First-principles data

compound  symmetry  case  theory  remark  result  measured
Sn4Cu3Au  P2/m, monoclinic  -0.8% biaxial strain in the (001) plane  PBE  -  longest Au–neighbour distance in the first coordination sphere 2.865 Å; out-of-plane strain ε_⊥ for the (001) orientation 1.189 %  -
Cr4BiLiO8  I-4m2, tetragonal  -  PBEsol  -  average electron effective mass 0.86 m₀  -
SnHfTe2Se2  C2, monoclinic  -0.75% uniaxial strain along [100]  GLLB-SC  -  hole conductivity effective mass (directional harmonic mean) 0.709 m₀  -
Al7As3PSb3  P1, triclinic  -  PET-OMat-S+D3(BJ) (machine-learned potential)  -  lowest optical phonon frequency at Γ (imaginary shown as negative) 76.44 cm^-1  -
In4P3N  P-43m, cubic  -  GFN1-xTB (tight binding)  -  compression modulus 67 GPa  -
TiZrPbSrO6  P4mm, tetragonal  -3% uniaxial strain along [001]  PBEsol  -  calculated bandgap energy 1.8 eV  -
Se  P3121, trigonal  +2% uniaxial strain along [11-20]  r2SCAN+D3(BJ)  -  cell volume per atom 27 A^3/atom  unstrained Se (P3221): volume 27.10 Å³/atom (diffraction)
Zr3Si3N8  R-3m, rhombohedral  +1% uniaxial strain along [11-20]  PBEsol  -  E(ε) − E(0) 0.683 meV per atom; uniaxial tensile stress (negative in compression) 2.017 GPa  -
Al2YLuO6  R32, rhombohedral  -  RPBE  -  calculated direct band gap 5.327 eV  -
HgCdSeTe  I-4m2, tetragonal  -  PBE  -  cell volume per atom 33 A^3/atom  -
Ni4S5F3  Imm2, orthorhombic  -  PBEsol  -  total magnetic moment per atom 0.3 Bohr magnetons per atom  -
SnIn3Cu2  Amm2, orthorhombic  at 1.5 GPa  r²SCAN  -  lattice parameter along the a axis 4.392 Å; lattice constant b 3.244 Å; c-axis lattice parameter 17.14 Å; mass density 8.024 g/cc; mean NN distance 2.806 Å  -
SnPb4SeTe4  Imm2, orthorhombic  -  GFN1-xTB (tight binding)  without LO-TO splitting  ω_max(Γ) 180 cm^-1  -
InScYN3  P3m1, trigonal  +1.5% biaxial strain in the (0001) plane  PBE  -  cell volume per atom 13 A^3/atom  -
NbBiMg2N4  I-4m2, tetragonal  -  PET-OMat-S (machine-learned potential)  -  heat of formation -0.4 eV per atom  -
TiTaV2C4  P2/c, monoclinic  -  PBE  -  lattice parameter along the a axis 5.240 Å; lattice constant b 6.074 Å; c-axis lattice parameter 5.253 Å; mass density 7.981 g/cc; mean NN distance 2.110 Å; conventional unit cell angle β 109.5 degrees  -
antifluorite K2O  Fm-3m, cubic  -  PBE  -  average electron effective mass 0.39 m₀  -
HgCdAsF  P-6m2, hexagonal  -  PBE+D3  -  D(E) averaged from about 0.2 eV below to about 0.2 eV above E_F 0.158 states/eV per atom; Fermi-surface average of v_F 5.973 10⁵ m/s  -
WMo2  Fmmm  -  PBEsol  -  lattice parameter along the a axis 3.139 Å; lattice constant b 4.439 Å; c-axis lattice parameter 13.34 Å; mass density 13.43 g/cc; mean NN distance 2.715 Å; shortest bond length from W to its first coordination sphere 2.718 Å  -
Hf2SeTe3  Pm, monoclinic  -  r2SCAN+rVV10  doubtful  D(E) averaged from about 0.2 eV below to about 0.2 eV above E_F 0.074 states/eV per atom  -
GeSSe  -  two-dimensional structure, +2% biaxial strain in its plane  HSE06+D3(BJ)  -  calculated direct band gap 1.450 eV  -
NiCo2Si6  P-3m1, trigonal  at 8 GPa  PBEsol  -  calculated bandgap energy 0.0 eV  -
Be2CuAs2  P-3m1, trigonal  -  LDA  without LO-TO splitting  ω_max(Γ) 465 cm^-1  -
AlRuCo  F-43m, cubic  on the lattice of CoCuAl  LAK  -  total magnetic moment per atom 0.9 Bohr magnetons per atom  -